{"formula": "ordered Mg₀.₁₂₅Cd₀.₈₇₅Se₀.₇₅Te₀.₂₅", "sg": "C2, monoclinic", "case": "Cl_{Se} center (site 2 of 3), 1/18 substitution", "xc": "GGA-PBEsol", "calculated widest gap in the density of states around EF [eV]": 0.538, "calculated energy gap between occupied and unoccupied states [eV]": 0.000}
{"formula": "GdAlO₃", "sg": "Imma, orthorhombic", "xc": "HISS", "calculated widest gap in the density of states around EF [eV]": 6.431, "calculated energy gap between occupied and unoccupied states [eV]": 6.431, "largest atomic spin magnetic moment [μB]": 6.929, "experiment": "GdAlO3 (Pnma): optical gap 7.08 eV (host exciton energy), ordered moment 6.1 μB (for Gd, below 0.83 of the Néel temperature, neutron diffraction)"}
{"formula": "demicheleite-(Cl) (BiSCl)", "sg": "Pnma, orthorhombic", "xc": "GW (G0W0 from HSE06)", "calculated widest gap in the density of states around EF [eV]": 2.919, "calculated energy gap between occupied and unoccupied states [eV]": 2.919, "experiment": "band gap 1.89 eV (SbSI type)"}
{"formula": "wurtzite-stannite Cu₂HgSiS₄", "case": "As_{Cu} center, 1/8 substitution", "xc": "HSE", "calculated widest gap in the density of states around EF [eV]": 1.516, "calculated energy gap between occupied and unoccupied states [eV]": 1.516}